## In$_{3}$AlGa$_{2}$N$_{5}$As (Cm, #8)
HSE results
electronic density of states near the Fermi level (within about 0.4 eV): 0.050 states/eV per atom

## BaPt4In6 (I-42m), (001) surface, 14.9 Å film
PET-OMat-S (machine-learned potential) results
surface formation energy: 0.83 J m-2

## gamma-Ni$_{31}$Si$_{12}$, neutral nickel monovacancy (VNi) (site 2 of 8), 43-atom cell, Si-rich
HSE results
remark: doubtful: it includes the strain energy of another functional's geometry
formation enthalpy: 0.58 eV

## dolerophanite (Cu$_{2}$SO$_{5}$), phosphorus at the oxygen position (PO) (site 3 of 4), 1 in 20
r²SCAN results
total spin moment m$_{s}$ of the cell: 5 μB
maximum atom-resolved spin moment: 0.693 μB

## oP10-iron tetraboride, aluminum at the boron position (AlB) (6-fold site), 1 in 32
HSE results
electronic density of states near the Fermi level (within about 0.4 eV): 0.152 states/eV per atom

## Nb5W2Mo5 (C2/m), neutral Mo vacancy (next to 2 Mo and 6 Nb), 36-atom cell, from the pure elements
GGA-PBEsol results
formation enthalpy: 3.66 eV

## ScAsSe (Pnma, #62), iodine at the selenium position (ISe), 1 in 8
r²SCAN results
a-axis lattice constant: 7.016 Å
lattice parameter b: 3.757 Å
unit-cell parameter c: 9.258 Å
average bond length at the dopant site (7 nearest neighbors): 3.091 Å
relative change in volume per atom: 2.732 %

## NbRh$_{2}$Al$_{3}$ (P4/mmm, #123), tin at the aluminum position (SnAl) (8-fold site), 1 in 12
HISS results
electronic density of states near the Fermi level (within about 0.4 eV): 0.304 states/eV per atom

## KAlSiO4 (I-4), neutral Si interstitial, 28-atom cell, from the pure elements
GGA-PBEsol results
formation enthalpy: 4.37 eV

## LiCNS (Pnma)
HSE results
a-axis lattice constant: 12.57 Å
lattice parameter b: 3.709 Å
unit-cell parameter c: 5.299 Å
mass per unit volume: 1.748 g/cm3
nearest-neighbor distance averaged over all atoms: 1.505 Å
minimum distance between any two atoms: 1.174 Å
experiment: a = 12.151, b = 3.736 Å (single crystal, single-crystal X-ray diffraction, on the paper's own axes)

## Fe$_{12}$PtPd$_{3}$ (Im-3m, #229), neutral platinum on the palladium site (PtPd), 32-atom cell
optB86b-vdW results
electronic density of states near the Fermi level (within about 0.4 eV): 1.258 states/eV per atom
spin polarization around the Fermi energy: -33.58 %
total spin moment m$_{s}$ of the cell: 65.55 μB
maximum atom-resolved spin moment: 2.619 μB

## PbI$_{2}$ (plumbous iodide) (P3m1, #156), 2D sheet, 2 layers
r²SCAN+rVV10 results
nearest-neighbor distance averaged over all atoms: 3.237 Å
geometric thickness (center to center of the outermost atoms): 10.86 Å
average layer spacing d$_{avg}$: 7.086 Å

## Mg$_{3}$SSe$_{2}$ (Cc, #9)
TASK results
remark: doubtful
m$_{e}$*: 0.41 m_e

## YGa$_{5}$Al (P4/mmm, #123), neutral gallium on the yttrium site (GaY), 28-atom cell
MS-PBEl results
electronic density of states near the Fermi level (within about 0.4 eV): 0.383 states/eV per atom

## VAu$_{6}$Cu (Pmmm, #47), neutral gold monovacancy (v$_\text{Au}$) (site 2 of 4), 32-atom cell
N12 results
electronic density of states near the Fermi level (within about 0.4 eV): 0.717 states/eV per atom
total spin moment m$_{s}$ of the cell: 0.000 μB
maximum atom-resolved spin moment: 2.349 μB

## ZrPdAg(110) (I4mm, #107), 7.4 Å film
r²SCAN results
electronic density of states near the Fermi level (within about 0.2 eV): 0.650 states/eV per atom

## CaFeNiSi$_{2}$ (I-4m2, #119), molybdenum at the iron position (MoFe), 1 in 5
r²SCAN results
electronic density of states near the Fermi level (within about 0.4 eV): 0.496 states/eV per atom

## V$_{3}$W$_{5}$ (P4/mmm, #123), neutral vanadium on the tungsten site (next to 5 V and 9 W), 32-atom cell, V-rich
r²SCAN+D3(BJ) results
remark: doubtful: it includes the strain energy of another functional's geometry
formation enthalpy: 0.03 eV

## Cs$_{2}$AgNbS$_{4}$ (P-1, #2), lead at the silver position (PbAg), 1 in 4
DD-PBE0 results
remark: doubtful
theoretical maximum gap around the Fermi energy: 1.980 eV

## MnCoGe(001) (Pnma, #62), 10.5 Å film
GGA-PBEsol results
nearest-neighbor distance averaged over all atoms: 2.374 Å
film thickness (nucleus to nucleus): 9.310 Å
minimum distance between any two atoms: 2.256 Å

## Ga4Al3P7 (R3), As substituting for P (site 3 of 3), 1 in 21
vdW-DF2 results
theoretical maximum gap around the Fermi energy: 1.545 eV
theoretical E$_{gap}$ (HOMO-LUMO): 1.545 eV

## Ta3Ge2 (P4/mbm), (100) surface, 3.4 Å film
r²SCAN+SOC results
electron work function: 4.43 eV

## CdMg$_{2}$S$_{2}$Se (Cm, #8)
HSE results
theoretical VBM–CBM gap: 2.55 eV

## Cs2SbSnH (P-1), neutral Cu interstitial, 30-atom cell, from the pure elements
r²SCAN+D3(BJ)-ATM results
remark: doubtful: it includes the strain energy of another functional's geometry
formation enthalpy: 1.48 eV